Simulation summary

Task: estimate the PBEsol result for monoclinic Mn₃AlTe₆ in Pm, no. 6 (remark: doubtful).
Answer: spin polarisation near the Fermi level 13.78 %

Q: What does LDA give for alpha-SrSi₂ (remark: without LO-TO splitting)?
A: The top optical phonon is 429 cm⁻¹.

Task: estimate the PBEsol result for TiRuAl2 in F-43m (+2.25% biaxial strain in the (111) plane).
Answer: calculated band gap 0.24 eV

Task: estimate the EAM (force field) result for monoclinic ordered TaW₀.₂₅Mo₀.₇₅ in C2/m, no. 12.
Answer: shear modulus (Hill average) 91.04 GPa, Young's modulus (Hill average) 240.4 GPa, highest zone-centre vibration of the computed cell 236.1 cm⁻¹, energy relative to the Pmmm order -0.149 meV/atom, Poisson's ratio (Hill average) 0.320 and longitudinal speed of sound in a polycrystal 4.819 km/s

Q: What does PET-MAD-S 1.6 (machine-learned potential) give for tetragonal BaCrO₄ in I4₁/a, no. 88?
A: The volume is 15.6 Å³ per atom.
When BaCrO4 (Pnma) is measured, the volume is 15.38 Å³/atom (diffraction).

Q: What does PBEsol give for trigonal Hg₂BeSeTe₂ in P3m1, no. 156?
A: The volume is 28.7 Å³ per atom.

Task: estimate the r2SCAN result for La2ScInN in P4/mmm.
Answer: elastic constant C33 133.0 GPa, elastic constant C44 58.15 GPa, Poisson's ratio (Hill average) 0.259, longitudinal speed of sound in a polycrystal 4.702 km/s, transverse speed of sound in a polycrystal 2.680 km/s and elastic Debye temperature 306.4 K

Task: estimate the r2SCAN result for rhombohedral Ga₇N₂As₃Sb₂ in R3m, no. 160 (pressure: 1 GPa).
Answer: change in volume -1.328 %

Task: estimate the WC result for LiNbIrAl in P-42m (remark: doubtful: it includes the strain energy of another functional's geometry).
Answer: energy of formation -0.52 eV per atom

Task: estimate the OFR2 result for A15 Ta₃Sn (+2% [111] uniaxial strain).
Answer: density of states within about 0.2 eV of the Fermi level 1.093 states/eV per atom

Task: estimate the r²SCAN+rVV10 result for orthorhombic Ta₃Nb₂Fe in Cmmm, no. 65 (NSP calculation).
Answer: density of states within about 0.4 eV of the Fermi level 0.884 states/eV per atom

Q: What does WC give for Fe2CrMn in Fm-3m (remark: doubtful)?
A: The calculated band gap is 0.00 eV.

Q: What does GAM give for monoclinic La₄PdPS₂ in P2/m, no. 10?
A: The density of states within about 0.2 eV of the Fermi level is 0.911 states/eV per atom.

Task: estimate the PBEsol result for orthorhombic NbIr in Pnma, no. 62.
Answer: density 14.99 g/cm³, mean distance to the nearest neighbour 2.620 Å, lattice constant a 10.61 Å, lattice constant b 4.343 Å, lattice constant c 5.481 Å and mean distance from the Ir site to its first shell of neighbours 2.828 Å
Experiment gives NbIr (L1_0, P4/mmm) a density of 15.2 g/cm³.

Q: What does r2SCAN give for LaYCo in Immm (remark: doubtful: it includes the strain energy of another functional's geometry)?
A: The energy of formation is -0.03 eV per atom.

Q: What does HSE12 give for monoclinic Sr₂CuF₈ in C2/m, no. 12?
A: The largest spin moment on one atom is 0.587 μB.

Task: estimate the rev-vdW-DF2 result for trigonal HfVSe₂Te₂ in P3̄m1, no. 164.
Answer: spin polarisation near the Fermi level 61.62 % and largest spin moment on one atom 1.393 μB

Task: estimate the PET-OMAD-S (machine-learned potential) result for monoclinic TiZrW₂C₄ in P2/m, no. 10.
Answer: bulk modulus 290 GPa

Q: What does r2SCAN give for tetragonal Cs₂CrF₄ in I4/mmm, no. 139 (remark: not the ground state)?
A: The largest spin moment on one atom is 3.303 μB.

Q: What does r2SCAN give for hexagonal W₃Te₄ in P6₃/m, no. 176?
A: The density is 10.27 g/cm³, the mean distance to the nearest neighbour is 2.735 Å, the lattice constant a is 10.58 Å, the lattice constant c is 3.542 Å and the mean distance from the W site to its 5 nearest neighbours is 2.716 Å.

Q: What does SOGGA give for Cs2RbLaF6 in Fm-3m?
A: The mean electron mass is 0.49 electron masses.

Q: What does HSE06 give for tetragonal Ta₃PdIr₂ in P4/mmm, no. 123?
A: The energy of formation is -0.61 eV per atom.

Task: estimate the r²SCAN-L result for rhombohedral BaPd₄O₈ in R3̄m, no. 166 (at the lattice parameters of BaNi₄O₈) (remark: doubtful: the cells may differ in a second way, such as a distortion that only some of them made, so their differences needn't come from the stated change).
Answer: density of states within about 0.4 eV of the Fermi level 0.662 states/eV per atom

Task: estimate the SOGGA result for orthorhombic V₃NbW₂Ag₂ in Pmm2, no. 25 (pressure: 3 GPa).
Answer: density of states within about 0.2 eV of the Fermi level 1.016 states/eV per atom